Calculated properties

| Formula | Space group | System | Theory | Remark | Result | experimental value |
|---|---|---|---|---|---|---|
| YTaN2O | Ima2, orthorhombic | - | HLE17 | - | hole eff. mass (directional harmonic avg.) 1.741 m_e | - |
| Ti5Ta | P-62m, hexagonal | - | PET-OMAD-S (machine-learned potential) | - | cell volume per atom 16.9 Å^3/atom | - |
| BaSrCa2P2O | I4mm, tetragonal | - | HSE06 | - | calculated minimum direct band gap 1.532 eV | - |
| In2BSbAs2 | Imm2, orthorhombic | -1% uniaxial strain along [100] | PET-MAD-S 1.6 (machine-learned potential) | - | energy relative to the unstrained structure 0.609 meV atom⁻¹; uniaxial normal stress (compression negative) -0.658 GPa | - |
| TiPt2Al | Fm-3m, cubic | - | HSE12s | - | lowest zone-centre optic mode frequency (negative when imaginary) -59.36 cm^-1 | - |
| Pb2MgSn2Te5 | R-3m, rhombohedral | - | mBEEF | doubtful: it includes the strain energy of another functional's geometry | formation enthalpy -0.42 eV per atom | - |
| V6Cr2Mo3In | Immm | at 9 GPa | HSE06 | - | N(E) within ~0.4 eV of E_F 0.533 states/eV per atom | - |
| Sc2CuAlO5 | P3m1, trigonal | - | TPSSh | - | calculated minimum direct band gap 0.883 eV | - |
| Pb2Hf2ZrO8 | C2/m, monoclinic | at 20 GPa | HSE06+BSE | - | R(589 nm) 17.18 %; n at 589 nm 2.416 | - |
| tetragonal SrHfO3 | - | +1.5% uniaxial strain along [110] | LDA | - | calculated minimum direct band gap 3.954 eV | SrHfO3 (Pnma): band gap = 6.1 eV (film, spectroscopic ellipsometry) |
| LiNbIrAl | P4/nmm, tetragonal | - | r2SCAN | - | cell volume per atom 15.2 Å^3/atom | - |
| Mn2CuGe | P4/mmm, tetragonal | spins up-up-down-down | LDA | - | highest spin moment of any atom 2.368 μ_B; E − E(FM start) 62.06 meV per Mn atom | - |
| ZrCrAs | Pnma, orthorhombic | on the lattice of ZrCrP | r2SCAN | - | average nearest-neighbor distance 2.533 Å; mean bond length between the As site and its 9 nearest neighbours 2.611 Å | - |
| Cu4Al2InBS8 | C2, monoclinic | -1% biaxial strain in the (001) plane | DD-r²SCANH | - | calculated minimum direct band gap 2.723 eV | - |
| Zn3Hg4STe6 | R3m, rhombohedral | - | HSE06 | - | calculated minimum direct band gap 0.423 eV | - |
| HfAl3C3Si | R3m, rhombohedral | - | mBEEF | - | calculated band gap 0.00 eV | - |